DFT results

1. rhombohedral PdGeF₆ (space group R-3): r2SCAN+rVV10 largest atomic moment 1.47 μB, magnetisation 0.00 T, lead of parallel spins over the best other order -2 meV per magnetic atom
2. ErAl3O6 (space group C2/c): DFT-PBE (remark: 4f moments left out) net magnetic moment 0.00 μB/atom
3. CsVTeO6 (space group Imma): DFT-r2SCAN volume 14.0 Å³/atom
4. monoclinic TlBSe₃ (space group Cc): DFT-r2SCAN formation energy -0.30 eV/atom
5. orthorhombic potassium thiocyanate: DFT-r2SCAN density 1.92 g/cm³, energy above competing phases 34 meV/atom, cohesive energy 4.58 eV/atom; vs expt.: density 1.886 g/cm³ (orthorhombic, 287 K)
6. rhombohedral KNbB₂O₆ (space group R-3): r2SCAN+rVV10 net magnetic moment 0.00 μB/atom
7. tetragonal Co₄YGe₂ (space group P4₂/mnm): DFT-r2SCAN largest atomic moment 1.68 μB, magnetisation 0.72 T, size of the spin polarisation at Fermi level 37 %, lead of parallel spins over the best other order 38 meV per magnetic atom
8. orthorhombic SnBaAg₂Se₄ (space group I222): DFT-PBE density 5.56 g/cm³, energy above competing phases -30 meV/atom, cohesive energy 3.32 eV/atom; vs expt.: density 5.88 g/cm³ (orthorhombic, calculated from X-ray cell)
9. ferroelectric orthorhombic hafnium oxide: DFT-HSE06 volume 11.1 Å³/atom; vs expt.: HfO2 (P21/c): volume 11.53 Å³/atom (diffraction)
10. cubic AlAuHf (space group F-43m): DFT-r2SCAN shear modulus 66 GPa, Young's modulus 171 GPa
11. trigonal HfCaF₆ (space group P-31c): DFT-r2SCAN volume 16.9 Å³/atom
12. tetragonal MoCsF₄ (space group P4/mmm): DFT-r2SCAN formation energy -2.78 eV/atom
13. K2IrF6 (space group P-3m1): DFT-PBE volume 16.0 Å³/atom; vs expt.: volume 15.00 Å³/atom (diffraction)
14. MgHfO3 (space group R-3): PBE0 calculated least direct gap 7.54 eV, density 7.25 g/cm³, energy above competing phases 56 meV/atom
15. tetragonal Fe₃CsO₄ (space group I4₁/amd): r2SCAN+U net magnetic moment 0.00 μB/atom
16. tetragonal AlMnSr₂AsO₃ (space group P4/nmm): DFT-r2SCAN volume 15.2 Å³/atom
17. rhombohedral Rb₄Ge₄Si₃O₁₆ (space group R3m): DFT-r2SCAN density 3.81 g/cm³, cohesive energy 5.21 eV/atom
18. HfZrO4 (space group I41md): r2SCANh calculated least direct gap 5.26 eV, density 7.30 g/cm³
19. cubic iron disilicide (space group Fm-3m): DFT-PBE net magnetic moment 0.07 μB/atom
20. tetragonal Ta₅As₄ (space group I4/m): DFT-r2SCAN density 12.00 g/cm³, energy above competing phases -13 meV/atom, cohesive energy 6.29 eV/atom, states at Fermi level 0.29 per eV per atom
21. Mg3Au2In2 (space group I4/mmm): DFT-PBE calculated band gap 0.00 eV
22. Ti3TaRe2Pd2 (space group P4/nmm): DFT-PBE density 11.92 g/cm³, energy above competing phases 16 meV/atom, cohesive energy 6.36 eV/atom, states at Fermi level 0.83 per eV per atom
23. tetragonal PtSrSi₂As (space group I4mm): DFT-r2SCAN formation energy -0.72 eV/atom
24. rhombohedral NiTe₆O₁₃ (space group R-3): r2SCAN+U net magnetic moment 0.00 μB/atom